Computed values

| formula | space group | case | method | remark | volume [Å^3/atom] | measured |
|---|---|---|---|---|---|---|
| SnGeSi10 | P3m1 | - | r²SCAN | - | 21 | - |
| ordered Mg0.5Zn0.5Al2O4 | Amm2 | - | r²SCAN | - | 9 | - |
| Ru2La2MgLiSi4 | C222 | biaxially strained by +1.5% in the (001) plane | HSE | - | 19 | - |
| corundum-type V2O3 | R-3c | +1% axial strain in the [11-20] direction | r²SCAN | - | 10 | unstrained V2O3 (R-3c): volume = 9.91 Å³/atom (diffraction) |
| ordered Sn0.625Ge0.375O | P4mm | biaxially strained by +0.75% in the (001) plane | r2SCAN+rVV10 | - | 16 | - |
| TiAl3-type InPd3 | I4/mmm | biaxially strained by -2% in the (001) plane | GGA-PBEsol | - | 15 | - |
| niobium nitride (Nb4N3) | Cmmm | - | PET-MAD-S 1.6 (machine-learned potential) | - | 12 | - |
| C10H10Cl2HgN6O2 | P-1 | under an applied pressure of 1.5 GPa | r2SCAN+rVV10+SOC | - | 10 | C10H10Cl2HgN6O2 (P-1) at ambient pressure: volume = 11.54 Å³/atom (298 K, diffraction) |
| iron oxide (FeO4) | C2/c | under an applied pressure of 1.5 GPa | rev-vdW-DF2 | doubtful: two programs disagree under rev-vdW-DF2 | 12 | - |
| CaGa4O7 | C2/c | +0.8% uniaxial strain along [100] | r²SCAN | - | 14 | unstrained CaGa4O7 (C2/c): volume = 13.36 Å³/atom (diffraction) |
| Co-Ag-Ni compound Co2AgNi5 | P2 | biaxially strained by -0.75% in the (001) plane | EAM (force field) | - | 12 | - |
| Ba2FePtN | P4/mmm | at 4 GPa | GGA-PBEsol | - | 21 | - |